DFT results

Calculations on AgAlO2 in Pna21 with DFT-HSE06 yield a computed electronic band gap of 2.39 eV. Measurements on AgAlO2 (Pna21) find a band gap of 2.83 eV.